Calculated properties

hexagonal BaSr$_{2}$Be$_{6}$Al$_{3}$As$_{9}$ (#173) by hybrid DFT (HSE06) => calculated band gap 0.61 eV
rhombohedral K$_{6}$CdP$_{2}$Te (#166) by hybrid DFT (HSE06) => calculated least direct gap 1.77 eV, calculated band gap with spin-orbit coupling 1.67 eV
hexagonal ordered Ta$_{0.25}$Nb$_{0.75}$N (#187) by DFT (r2SCAN) => density 9.87 g/cm³, energy above competing phases 9 meV/atom, cohesive energy 7.14 eV/atom, states at Fermi level 0.05 per eV per atom
HfNbS (P4/nmm) by MS2 => shear modulus 60 GPa, Young's modulus 151 GPa
tetragonal Sr$_{7}$Al$_{2}$Cr$_{2}$Ti$_{4}$Si$_{2}$O$_{17}$ (#139) by DFT (r2SCAN) => density 4.79 g/cm³, energy above competing phases 82 meV/atom, cohesive energy 5.92 eV/atom, states at Fermi level 0.02 per eV per atom
tetragonal Li$_{2}$BeSi$_{3}$ (#122) by DFT (r2SCAN) => bulk modulus 71 GPa
orthorhombic ordered In$_{0.8}$Al$_{0.2}$N (#33) by DFT (r2SCAN) => density 6.43 g/cm³, energy above competing phases 14 meV/atom, cohesive energy 4.10 eV/atom
(11$\bar{2}$0) hexagonal Zr$_{3}$Mn$_{3}$GaSn$_{4}$ surface (#194) by DFT (r2SCAN) => surface energy 1.27 J/m²
monoclinic FeCoAs$_{2}$ (#8) by DFT (r2SCAN) => volume 17.1 Å³ per atom
monoclinic La$_{2}$HfO$_{5}$ (#14) by DFT (r2SCAN) => net magnetic moment 0.00 μB per atom
rhombohedral MgMn$_{2}$MoO$_{6}$ (#148) by r2SCAN+U => net magnetic moment 0.00 μB per atom
orthorhombic TaCuSi (#62) by a learned potential, on a structure that the potential relaxed and DFT didn't => volume by a learned potential, on a structure that it relaxed and DFT didn't 13.76 Å³ per atom, formation energy by a learned potential, on a structure that it relaxed and DFT didn't -0.392 eV per atom, energy above rivals by a learned potential, on a structure that it relaxed and DFT didn't 24 meV per atom
PtSiO4 (P21/c) by DFT (r2SCAN) => density 8.60 g/cm³, energy above competing phases 102 meV/atom, cohesive energy 5.34 eV/atom
triclinic K$_{2}$ReCl$_{2}$F$_{4}$ (#2) by r2SCAN+rVV10 => volume 19.3 Å³ per atom
monoclinic Y$_{2}$Mn$_{3}$P$_{4}$ (#12) by r2SCAN+rVV10 => net magnetic moment 0.00 μB per atom
NiPd5Hg4 (P4/mmm), double counting: fixed, bands: r2scan, kelvin: 600 by r2SCAN+DMFT at 600 K with a fixed double counting => magnetic ions' share of the states at the poorer edge of the gap by DMFT, taken as 0 if there is no gap or a wide band sets it 0.00 %
rhombohedral Rb$_{2}$TiIr$_{3}$O$_{12}$ (#166) by DFT (r2SCAN) => net moment per magnetic atom with spins free to turn 0.00 μB
orthorhombic ScCr$_{2}$As$_{2}$ (#62) by r2SCAN+rVV10 => volume 17.9 Å³ per atom
monoclinic Hg$_{2}$GeBi$_{4}$ (#11) by r2SCAN+rVV10 => density 9.85 g/cm³, energy above competing phases 45 meV/atom, cohesive energy 2.20 eV/atom, states at Fermi level 0.19 per eV per atom
triclinic BiMnF$_{6}$ (#2) by r2SCAN+U+rVV10 => energy above competing phases 32 meV/atom
tetragonal AgGaS$_{2}$ by r2SCANh => calculated band gap 2.26 eV [measured: band gap = 2.65 eV]
Dy2Mn3Si5 (P4/mnc) by DFT (r2SCAN) => formation energy -0.60 eV per atom
tetragonal CaY$_{2}$S$_{4}$ (#119) by r2SCAN+rVV10 => formation energy -2.36 eV per atom
tetragonal VMo$_{2}$O$_{6}$ (#136) by r2SCAN+U => volume 11.0 Å³ per atom
(101) orthorhombic VPd$_{2}$ surface (#71) by DFT (r2SCAN) => surface energy 1.78 J/m²
L21 Co$_{2}$VSi by DFT (r2SCAN) => formation energy -0.47 eV per atom
Ba2LaBiNi2Ru2O12 (R-3) by hybrid DFT (HSE06) => calculated band gap 2.19 eV
cubic LiPt$_{2}$H$_{6}$ (#225) by DFT (r2SCAN) => Bader charge of H -0.15 e
Mo2CoAs3 (P63/mmc), compare: mixture by BEEF-vdW => formation energy in BEEF-vdW -0.176 eV per atom, spread of the formation energy over BEEF-vdW's ensemble 0.134 eV per atom, spread of the energy above the mixture of its competing phases 49 meV per atom, share of the ensemble in which it lies below the mixture of its competing phases 20 %
VSiO3 (C2/c) by r2SCAN+U => density 4.01 g/cm³, energy above competing phases 19 meV/atom
Ag2Zn3O4 (Pmmm) by DFT (r2SCAN) => formation energy -1.11 eV per atom
monoclinic GeTa$_{2}$Te$_{6}$ (#15) by r2SCAN+rVV10 => net magnetic moment 0.00 μB per atom